Simulation summary

With hybrid DFT (HSE06), we obtain for Ta2RaSe4 (Pbcm) a computed lowest direct bandgap of 0.94 eV and a computed E_g (with SOC) of 0.60 eV. With HSE06+D3, we obtain for Ba2CuScO3Te (P4/nmm) a computed lowest direct bandgap of 2.09 eV, a computed E_g (with SOC) of 1.85 eV, a density of 6.39 g/cm³ and a signed distance to the hull of all other phases (positive above) of -21 meV/atom. With hybrid DFT (HSE06), we obtain for VBO4 (I-4) a computed lowest direct bandgap of 4.63 eV, a density of 2.38 g/cm³ and a signed distance to the hull of all other phases (positive above) of -8 meV/atom. Calculations on Cs3BiS4 (Pnma) with hybrid DFT (HSE06) yield a computed lowest direct bandgap of 2.31 eV and a computed E_g (with SOC) of 2.31 eV. Calculations on Al2CaO4 (Pnma) with hybrid DFT (HSE06) yield a computed lowest direct bandgap of 5.97 eV. With r2SCANh, we obtain for NaBiNiWO6 (P21) a computed lowest direct bandgap of 3.60 eV, a density of 8.12 g/cm³ and a signed distance to the hull of all other phases (positive above) of 37 meV/atom. Calculations on CaGeN2 (I-42d) with hybrid DFT (HSE06) yield a computed lowest direct bandgap of 4.03 eV and a computed E_g (with SOC) of 4.03 eV. Calculations on shcherbinaite (V2O5) with hybrid DFT (HSE06) yield a computed lowest direct bandgap of 3.63 eV. In experiments on it, the smallest direct gap is 2.3 eV (powder, diffuse reflectance). With DFT (r2SCAN), we obtain for BeAl2SnN4 (Pc) a computed lowest direct bandgap of 3.14 eV. Calculations on PbS (P-1) with hybrid DFT (HSE06) yield a computed lowest direct bandgap of 1.82 eV. When PbS (rocksalt, Fm-3m) is measured, the smallest direct gap is 0.41 eV (300 K, direct). With hybrid DFT (HSE06), we obtain for MgBeSi2N4 (Pc) a computed lowest direct bandgap of 6.66 eV. Calculations on Cu2SiSe3 (Cc) with hybrid DFT (HSE06) yield a computed lowest direct bandgap of 1.22 eV, a computed E_g (with SOC) of 1.19 eV, a density of 5.16 g/cm³ and a signed distance to the hull of all other phases (positive above) of -16 meV/atom. As measured, Cu2SiSe3 (β, monoclinic, Cc) has a density of 5.15 g/cm³.